compound & symmetry & case & experiment & functional & result \\
\hline
C2N2 (cyanogen) & Pbca & (001)-plane biaxial strain: -1% & C2N2 (Pbca): refractive index = 1.462 (film, at 670 nm, 100 K, two-laser interferometry) & G0W0+BSE & binding energy of the lowest direct exciton 3.999 eV; energy of the lowest bright exciton 6.400 eV; refractive index at 589 nm with excitons 1.539 \\
hexagonal close-packed argon & - & - & Ar (solid, Fm-3m): exciton binding energy = 2.36 eV (depends on the exciton model applied), refractive index = 1.291 (at 589 nm, 20 K) & G0W0+BSE & binding energy of the lowest direct exciton 2.471 eV; energy of the lowest bright exciton 11.13 eV; refractive index at 589 nm with excitons 1.316 \\
AlAsO4 (aluminum arsenate) & Cmcm & keeping the AlNbO4 lattice & unstrained AlAsO4 (trigonal, P3121): refractive index = 1.596 (at 589.6 nm) & HSE06+BSE & binding energy of the lowest direct exciton 0.680 eV; refractive index at 589 nm with excitons 1.880 \\
BaZrF6 (barium hexafluorozirconate) & Fm-3m & -2.25% (110) biaxial strain, out-of-plane dimension fixed & - & HSE06+BSE & binding energy of the lowest direct exciton 3.780 eV; energy of the lowest bright exciton 6.469 eV; onset of strong absorption (10 per μm) 6.842 eV; reflectance at 589 nm 3.492 %; refractive index at 589 nm 1.460 \\